First-principles data

PBEsol gives MgCd$_5$S$_6$ [No. 156] (lattice parameters set to MgCd$_5$Se$_6$ values) a lowest zone-center optical phonon frequency (negative if imaginary) of 29.46 cm-1.
r2SCAN predicts that Fe6MoO12 [P1] has a largest local spin magnetic moment μ$_{spin}$ of 4.070 μB.
PBEsol predicts that lithium arsenate [No. 31] (under uniaxial strain of +2.4% in the [001] direction) has a distance from As to its farthest first-shell neighbor of 1.726 Å and an average lateral strain of -0.503 %.
GW (G0W0@PBE) gives silver tetrafluoroborate [No. 63] a calculated band-gap energy of 7.06 eV.
PBEsol gives In$_2$AlP$_2$As [No. 156] a G$_{Hill}$ of 33.97 GPa, an aggregate Young's modulus Y (VRH) of 87.40 GPa, a second-order elastic constant C$_{11}$ of 119.4 GPa, a second-order elastic constant C$_{12}$ of 45.19 GPa and a second-order elastic constant C$_{13}$ of 38.34 GPa.
PBE+U predicts that CoVOF$_5$ [No. 144] has a cell length a of 5.316 Å and a c-axis length of 13.40 Å.
r²SCAN+D3(BJ)-ATM gives CuBiCl4 [C2/m] an average volume per atom of 25.5 A^3/atom.
r2SCAN predicts that Mg$_2$CdGe$_3$O$_6$ [No. 8] has an E$_{form}$ of -1.72 eV/atom.
LDA gives IrNiSi [Amm2] (remark: doubtful: it includes the strain energy of another functional's geometry) an E$_{form}$ of -0.47 eV/atom.
r2SCAN predicts that B2 TiPt (at 9 GPa) has an average volume per atom of 15.2 A^3/atom. In experiments on TiPt (Pm-3m) at ambient pressure, the volume is 16.26 Å³/atom (diffraction).
MACE-MPA-0 (machine-learned potential) predicts that Sn$_3$SiO$_8$ [No. 148] (under uniaxial strain of +2% in the [11-20] direction) has an average volume per atom of 10.5 A^3/atom.
SCAN gives an isolated sheet of Sb$_2$Se$_2$Te (both in-plane lattice constants changed by +1.5%) (remark: doubtful) a valence band maximum below the vacuum level of 5.28 eV.